{"compound": "SnGe₃Si₈", "space_group": "P3m1", "system": "neutral Liᵢ, supercell of 36 atoms", "method": "PBE0", "calculated largest E_g near the Fermi energy [eV]": 0.742, "calculated E_LUMO − E_HOMO [eV]": 0.000}
{"compound": "CaNa₂OF₂", "space_group": "P4/mmm", "system": "neutral V(Ca), supercell of 24 atoms", "method": "PBE", "remark": "doubtful: the moment doesn't fit the electron count, so bands are partly filled on this k-mesh", "M_tot per cell [μ_B]": 1.333, "largest single-site spin moment (m_max) [μ_B]": 0.535}
{"compound": "AlInSc₃N₅ (010)", "space_group": "Imm2", "system": "9.0 Å thick film", "method": "HSE06", "ionization potential [eV]": 4.55}
{"compound": "α-tin(II) selenide", "system": "two-dimensional (2D) nanosheet, 2L", "method": "rVV10", "ionization potential [eV]": 4.56, "observed": "SnSe (orthorhombic (GeS-type, Pnma)): ionisation energy = 4.92 eV ((100) face, XPS secondary cut-off)"}
{"compound": "Hf₃S₅Se", "space_group": "P3m1", "system": "neutral V(Se), supercell of 36 atoms", "method": "r2SCAN", "remark": "doubtful: the moment doesn't fit the electron count, so bands are partly filled on this k-mesh", "M_tot per cell [μ_B]": 1.775, "largest single-site spin moment (m_max) [μ_B]": 0.270}
{"compound": "HfSiO4", "space_group": "F-43m", "system": "(110) surface, 5.9 Å film", "method": "PBE", "⟨d_NN⟩ [Å]": 1.702, "slab thickness between the outermost nuclei [Å]": 2.414, "shortest interatomic distance [Å]": 1.629}
{"compound": "ordered Ni₃Ge₀.₅Si₀.₅", "space_group": "P4/mmm", "method": "LDA", "remark": "doubtful", "density of states within about 0.4 eV of the Fermi energy [states/eV per atom]": 0.514}
{"compound": "tungsten disulphide (WS₂)", "system": "two-dimensional (2D) nanosheet", "method": "r2SCAN", "a [Å]": 3.182, "thickness excluding van der Waals radii [Å]": 3.120}
{"compound": "HfZrS4", "space_group": "P2/m", "method": "PBE", "remark": "doubtful: it includes the strain energy of another functional's geometry", "formation energy per atom [eV atom⁻¹]": -1.57}
{"compound": "ordered W₀.₅Mo₀.₅Si₂ (110)", "space_group": "Cmme", "system": "7.8 Å thick film", "method": "LDA", "electron work function [eV]": 5.01}
{"compound": "zinc-blende CdTe", "space_group": "F-43m", "system": "(110) surface, 7.0 Å film", "method": "PBE", "ionization potential [eV]": 5.29, "observed": "ionisation energy = 5.8 eV ((110) face)"}
{"compound": "θ-aluminium oxide (100)", "system": "11.5 Å thick film", "method": "PBE+D3", "calculated bandgap [eV]": 4.36, "observed": "bulk Al2O3 (θ, C2/m): band gap = 7.4 eV"}
{"compound": "ordered Zr₀.₂₅Hf₀.₇₅O₂ (010)", "space_group": "Cmmm", "system": "10.4 Å thick film", "method": "HSE06@PBE", "calculated minimum direct band gap [eV]": 4.727}
{"compound": "W2MoGeSi5", "space_group": "Cm", "system": "(010) surface, 9.1 Å film", "method": "PBEsol", "electron work function [eV]": 4.41}
{"compound": "ordered NiGe₀.₁₂₅Si₀.₈₇₅", "space_group": "Pm", "method": "r2SCAN", "cell volume per atom [Å³ per atom]": 12.1}
{"compound": "marcasite-type osmium diphosphide (010)", "space_group": "Pnnm", "system": "14.7 Å thick film", "method": "AM05", "ionization potential [eV]": 5.28}
{"compound": "Sn₄Sr₃BaO₁₂", "space_group": "Pmm2", "method": "AM05", "remark": "doubtful: it includes the strain energy of another functional's geometry", "energy relative to the composition-weighted average of SrSnO₃ and BaSnO₃ in their Imma forms [meV atom⁻¹]": 5.969}
{"compound": "GeSi2N4", "space_group": "P21/m", "system": "neutral N vacancy (site 1 of 4), 28-atom cell", "method": "HSE06", "remark": "doubtful", "M_tot per cell [μ_B]": 0.000, "largest single-site spin moment (m_max) [μ_B]": 0.000}
{"compound": "B2 FeRh", "space_group": "Pm-3m", "system": "(110) surface, 6.4 Å film", "method": "PBE", "density of states within about 0.2 eV of the Fermi energy [states/eV per atom]": 0.791, "spin polarization near E_F [%]": -57.48, "largest single-site spin moment (m_max) [μ_B]": 3.279}
{"compound": "ReHfSi", "space_group": "P31m", "method": "vdW-DF-cx", "density of states within about 0.4 eV of the Fermi energy [states/eV per atom]": 0.284}
{"compound": "Al₂CuNi (010)", "space_group": "Cm", "system": "8.7 Å thick film", "method": "PET-OMat-S (machine-learned potential)", "surface energy [J m-2]": 1.72}
{"compound": "TiCo3Al2", "space_group": "Pmma", "method": "PBE", "magnetic moment [Bohr magnetons per atom]": 0.16}
{"compound": "FePt", "system": "(110) film, about 11 Å thick ({100} on the underlying cubic axes)", "method": "PBE", "magnetic moment [Bohr magnetons per atom]": 1.70}
{"compound": "Al₂In₂P₃As", "space_group": "Cmm2", "method": "MACE-MPA-0 (machine-learned potential)", "bulk modulus K [GPa]": 80}
{"compound": "Al5P3N2", "space_group": "R3m", "system": "(11-20) surface, 3.6 Å film", "method": "PBE", "conduction band minimum below the vacuum level [eV]": 3.56}
{"compound": "ordered Ga₀.₆Al₀.₄Sb", "space_group": "R3m", "method": "PBE", "a [Å]": 4.402, "unit-cell parameter c [Å]": 53.84, "calculated density [g cm⁻³]": 4.808, "⟨d_NN⟩ [Å]": 2.693, "shortest interatomic distance [Å]": 2.688}
{"compound": "β-HGaO₂", "system": "Mg(Ga), 1 in every 8 substituted", "method": "rSCAN", "M_tot per cell [μ_B]": 1, "largest single-site spin moment (m_max) [μ_B]": 0.230}
{"compound": "Fe3RuZn2Ge2", "space_group": "I4mm", "method": "PBE", "formation energy per atom [eV atom⁻¹]": 0.04}
{"compound": "ordered Ga₀.₁₂₅Al₀.₈₇₅P", "space_group": "R3m", "system": "neutral V(P) (site 3 of 8), supercell of 48 atoms", "method": "PBEsol", "remark": "doubtful: the moment doesn't fit the electron count, so bands are partly filled on this k-mesh", "M_tot per cell [μ_B]": 0.506, "largest single-site spin moment (m_max) [μ_B]": 0.059}
{"compound": "silicon dioxide (SiO₂)", "system": "film, in (0001) orientation,, approx. thickness 7 Å, S instead of the outermost O", "method": "PBEsol", "⟨d_NN⟩ [Å]": 1.673, "thickness excluding van der Waals radii [Å]": 7.902, "distance from a substituted site to the nearest host atom in the film [Å]": 1.936}
{"compound": "Cs₂Ge₂Br₃I₃", "space_group": "Cm", "system": "neutral V(Br) (next to 1 Ge), 30-site supercell, all Δμ = 0 relative to the elemental phases", "method": "r2SCAN+D3(BJ)", "remark": "doubtful: it includes the strain energy of another functional's geometry", "formation energy [eV]": 3.32}
{"compound": "Ag6AsPO8", "space_group": "P23", "method": "PBEsol", "cell volume per atom [Å³ per atom]": 13.7}